wurtzite ZnTe, at 1 GPa
functional: DFT-PBEsol
volume: 27.4 Å³ per atom
lab value: ZnTe (P63mc) at ambient pressure: volume 27.59 Å³/atom (diffraction)

intermetallic WAl (#227)
functional: r2SCAN+D3(BJ)-ATM
volume: 14.9 Å³ per atom

intermetallic RhSn (#198)
functional: DFT-r2SCAN
volume: 17.1 Å³ per atom
lab value: volume 16.90 Å³/atom (diffraction)

CaGeTe2 (#123)
functional: DFT-HSE06
volume: 29.7 Å³ per atom

Na2Li2CaP2 (sodium lithium calcium phosphide) (#166)
functional: PET-OMAD-S+D3(BJ) (machine-learned potential)
volume: 17.9 Å³ per atom

InGa3P3Sb (#160), -0.5% biaxial strain in the (0001) plane
functional: DFT-PBEsol
volume: 23.3 Å³ per atom

HfSSe (#156), at 2 GPa
functional: DFT (LDA)
volume: 21.0 Å³ per atom

CdZn5STe2Se3 (#8)
functional: Stillinger-Weber (force field)
volume: 25.0 Å³ per atom

HgF (mercury fluoride) (#139)
functional: rVV10
volume: 18.9 Å³ per atom
lab value: volume 18.25 Å³/atom (diffraction)

intermetallic CaAg3Ga2 (#65)
functional: r2SCAN+D3(BJ)-ATM
volume: 19.2 Å³ per atom

Ba3SrNb2O9 (barium strontium niobium oxide) (#164)
functional: DFT-r2SCAN
volume: 15.7 Å³ per atom
lab value: Ba3SrNb2O9 (P63/mmc): volume 16.33 Å³/atom (diffraction)

FeCdSn2SbAs3 (#8)
functional: DFT-PBEsol
remark: not the ground state
volume: 27.0 Å³ per atom

n = 3 Ruddlesden–Popper Sr4Ti3O10, +1% biaxial strain in the (001) plane
functional: rigid-ion Morse (force field)
volume: 13.0 Å³ per atom

anti-CdI2-type Ti2O, +1% uniaxial strain along [1-100]
functional: DFT-r2SCAN
volume: 12.2 Å³ per atom

CaAgGeSi2 (I4mm)
functional: DFT-r2SCAN
volume: 19.6 Å³ per atom

intermetallic Nb3W2 (#166)
functional: r2SCAN+SOC
volume: 17.1 Å³ per atom

intermetallic ZrRuAg2 (#139)
functional: MS2
volume: 16.6 Å³ per atom

cubic TiS2
functional: GFN1-xTB (tight binding)
volume: 18.8 Å³ per atom
lab value: TiS2 (C2/m): volume 39.12 Å³/atom (diffraction)

1T-PtS2, at 4.5 GPa
functional: rev-vdW-DF2
volume: 16.6 Å³ per atom
lab value: PtS2 (P-3m1) at ambient pressure: volume 18.26 Å³/atom (diffraction)

intermetallic CaRuZn2 (#123)
functional: DFT-r2SCAN
volume: 17.2 Å³ per atom

Cs2HgI (cesium mercury iodide) (#63)
functional: DFT-PBEsol
volume: 53.7 Å³ per atom

ZnHg3Se2STe (#6)
functional: DFT-HSE06
volume: 28.2 Å³ per atom

InBF4 (I-42m)
functional: DFT-r2SCAN
volume: 17.2 Å³ per atom
lab value: InBF4 (Pnma): volume 16.09 Å³/atom (diffraction)

Sr2FeO2Cl2 (#139)
functional: DFT-r2SCAN
volume: 17.9 Å³ per atom